DFT results

Q: What does DFT-r2SCAN give for KBiO2 (C2/c)?
A: The a-axis length is 7.855 Å, the lattice parameter b is 7.959 Å, the unit cell dimension c is 5.967 Å, the ρ is 6.085 g/cc, the average nearest-neighbor distance is 2.241 Å and the interaxial angle β in the conventional cell is 125.0 degrees.
As measured, KBiO2 (C2/c) has a = 7.831, b = 7.909, c = 5.969 Å (single crystal, single-crystal diffraction, on the paper's own axes).

Task: estimate the DFT-r2SCAN result for ordered SrAuAs0.75P0.25 (Imm2) ((001)-plane biaxial strain: -0.5%).
Answer: strain energy 0.288 meV atom⁻¹ and mean in-plane stress σ_∥ (positive = tensile) -0.358 GPa

Q: What does DFT-HSE06 give for RuCo3Al4 (P4/mmm)?
A: The calculated E_gap is 0.00 eV.

Q: What does EAM (force field) give for AlAu (P213) (keeping the PdAl lattice)?
A: The lowest zone-center optical phonon frequency (negative if imaginary) is 41.07 cm-1.

Q: What does DFT-r2SCAN give for CdKRbO2 (I4mm)?
A: The calculated direct gap E_g,dir is 2.075 eV.

Task: estimate the PBEsol+SOC result for ordered Ba0.5Sr0.5AgP (P-3m1).
Answer: cell volume per atom 23.7 Å³ per atom

Q: What does DFT-PBEsol give for 2H-Ag (shear strain of +0.75% between the [11-20] and [0001] directions) (remark: without LO-TO splitting)?
A: The highest-frequency Γ mode without LO–TO splitting is 173 cm-1.

Task: estimate the CHGNet 0.3.0 (machine-learned potential) result for ordered Pd2In0.5Ga0.5Al2 (C2/m) (-2% strain applied along the [001] axis) (remark: doubtful: it relaxed to a cell whose proportions differ from the given one's by over 8%).
Answer: strain energy 0.892 meV atom⁻¹ and axial stress under uniaxial loading (tensile positive) -0.252 GPa